Computed values

| Crystal | Space group | System | lab value | Method | Remark | Result |
|---|---|---|---|---|---|---|
| Ca3Sb2 | Pnma | - | Ca3Sb2 (La2O3 type (D5_2), P-3m1): formation enthalpy -728 kJ/mol (298 K) | r2SCAN | - | formation energy per atom -1.22 eV atom⁻¹ |
| LiTiOF3 | Pc, #7 | - | - | r2SCANh, of the electrons alone, at long wavelengths | - | birefringence δ 0.343; refractive index 1.740 |
| TlAu3S2 | Ima2, #46 | - | - | r2SCAN | - | density 9.94 g/cm^3; energy above the lowest-energy combination of other phases 0 meV per atom; atomisation energy per atom 3.30 eV atom⁻¹ |
| wurtzite BeTe | - | - | - | HSEsol | - | net spin moment 0.00 Bohr magnetons per atom |
| Zr2Nb | P-3m1, #164 | - | - | r2SCAN | - | net spin moment 0.00 Bohr magnetons per atom |
| HfTa2Sb(010) surface | Cmcm, #63 | - | - | PBEsol | - | work function Φ 3.46 eV |
| Cs2PbGe(100) surface | I41/a, #88 | - | - | r2SCAN | may be polar | surface formation energy 0.22 J/m^2 |
| Sr2ZnSb2 | Cmc21, #36 | temperature: 300 | Sr2ZnSb2 (P63/mmc): thermal conductivity 0.63 W/(m K) (polycrystal, 280 K, less the electrons' part, PPMS four-probe thermal transport) | Boltzmann equation in PET-MAD, on a structure that the potential relaxed and DFT didn't | - | κC/(κP + κC) at 300 K (phonon BTE, ML potential) 16.41 %; fraction of the scattering of heat-carrying phonons arising from four-phonon (4ph) processes at 300 K in a Boltzmann transport calculation with a machine learning interatomic potential (MLIP) 7.7 %; phonon mean-free-path at a normalised accumulated thermal conductivity of 0.5 at 300 K (Peierls–Boltzmann equation, ML interatomic potential) 10.3 nm; aa component of the lattice thermal conductivity tensor at 300 K (phonon Boltzmann equation, ML interatomic potential) 1.47 W m⁻¹ K⁻¹; MLIP-BTE κl ∥ b at 300 K 0.71 W m⁻¹ K⁻¹; phonon thermal conductivity along the c axis at 300 K from the BTE with an ML potential 0.98 W m⁻¹ K⁻¹ |
| AlVO4 | P-1, #2 | gap: HSE06, wavelength: 248, period: 100, width: 30, height: 150 | - | r2SCAN with the gap of HSE06, with independent particles | - | index of refraction of the film at 248 nm 2.30; extinction coefficient κ of the film at a wavelength of 248 nm 1.48 |
| AuGe2 | Pbca, #61 | - | - | optB86b-vdW | - | density 9.58 g/cm^3; energy above the lowest-energy combination of other phases 36 meV per atom; density of states at the Fermi level 0.37 per eV per atom |
| Nb4C2NCl2 | P-3m1, #164 | spin-orbit: if heavy | - | anisotropic Eliashberg theory in r2SCAN | - | Tc (anisotropic Eliashberg, r2SCAN, any SOC correction included) 19.3 K |
| ZnIn2Te4 | I-4 | - | - | r2SCAN | - | r2SCAN electronic dielectric constant 8.74 |
| Pb3BiAuS5 | R3m, #160 | - | - | rev-vdW-DF2 | - | net spin moment 0.00 Bohr magnetons per atom |
| Ni2O3 | R-3 | (0001) surface | - | r2SCAN+U | - | ionization energy 5.59 eV |
| Ru2OsGa3Al3 | P4/nmm | - | - | r2SCAN | - | shear elastic modulus 133 GPa; Young's modulus E 323 GPa |
| Cs2HfWB2O9 | C2221, #20 | - | - | HSE06, on the structure from r2SCAN, of the electrons alone, at long wavelengths | - | HSE06 refractive index 1.616; Δn (HSE06) 0.023 |